{"compound": "CdSnO3", "space_group": "C2/m", "system": "(001) surface, 14.4 Å film", "measured": "bulk CdSnO3 (Pnma): band gap 3.0 eV (powder)", "method": "GGA-PBE", "calculated E_g (direct) [eV]": 0.935}
{"compound": "paraelectric SbSI", "space_group": "Pnma", "system": "Si substituting for Sb, 1 in 8", "method": "r2SCAN+rVV10", "remark": "doubtful: it includes the strain energy of another functional's geometry", "substitution energy [eV]": 0.7}
{"compound": "SrCaSi (010) surface", "space_group": "No. 62", "system": "7.3-Å-thick slab", "method": "GGA-PBEsol", "average nearest-neighbor distance [angstrom]": 2.947, "slab thickness between the outermost nuclei [angstrom]": 5.872, "minimum nearest-neighbour distance [angstrom]": 2.849}
{"compound": "ordered In0.2Ga0.8P (11-20) surface", "space_group": "No. 160", "system": "5.9-Å-thick slab", "method": "LDA", "calculated energy band gap [eV]": 0.4}